compound	symmetry	case	expt.	functional	result
delafossite silver indium oxide	-	-	smallest direct gap = 3.0 eV (3-layer polytype, powder, diffuse reflectance)	HSE06	calculated minimum vertical band gap 2.539 eV
Y6ScInN8	P2/m, #10	-	-	GW (G₀W₀@PBEsol)	calculated minimum vertical band gap 1.126 eV
C4H5ClN2O4	P21/c, #14	pressurized to 1.5 GPa	-	r2SCAN+D3(BJ)	calculated minimum vertical band gap 3.509 eV
Mg3SnSi2O8	C2/m, #12	(100)-plane biaxial strain: +2%, cell clamped out of plane	-	DD-RSH-CAM	calculated minimum vertical band gap 4.778 eV
AsS2	C2	-	-	HSE06+D3	calculated minimum vertical band gap 3.111 eV
Lu2NbVO8	C2, #5	pressurized to 1.5 GPa	-	HSE06	calculated minimum vertical band gap 4.156 eV; median optical excitation energy 8.925 eV
monoclinic Ba2BiTaO6	-	uniaxial strain ε = -3% along [010]	Ba2BiTaO6 (R-3): band gap = 3.2 eV (film, 40 nm, optical absorption)	PBE0	calculated minimum vertical band gap 4.090 eV
CsTlIn2Cl4	P2/m, #10	-	-	HSE12	calculated minimum vertical band gap 3.213 eV
C6H16Al2Cl4N2	P-1, #2	uniaxial strain ∥ [010]: +1%, transverse dimensions constant	-	HSE06+D3	calculated minimum vertical band gap 7.229 eV
tetragonal lanthanum orthovanadate	-	(001)-plane biaxial strain: +2.25%	-	DD-RSH-CAM	calculated minimum vertical band gap 6.317 eV
Au3PS4	I-42m, #121	-	-	HSE12	calculated minimum vertical band gap 1.307 eV
InAl7As7P	Cm, #8	-	-	HSE06	calculated minimum vertical band gap 2.167 eV
chalcopyrite copper thiogallate	-	uniaxial strain ε = -2% along [110]	unstrained CuGaS2 (chalcopyrite, I-42d): band gap = 2.38 eV (298 K)	MS1	calculated minimum vertical band gap 1.210 eV
Mg2TeSO8	P-4m2	-	-	HSE06	calculated minimum vertical band gap 5.193 eV
Tl2GeI4	I4/mmm	-	-	GW (G₀W₀@HSE06)	calculated minimum vertical band gap 1.240 eV
Ti2Cl3Br3	Amm2	-	-	r2SCAN+D3(BJ)	calculated minimum vertical band gap 0.447 eV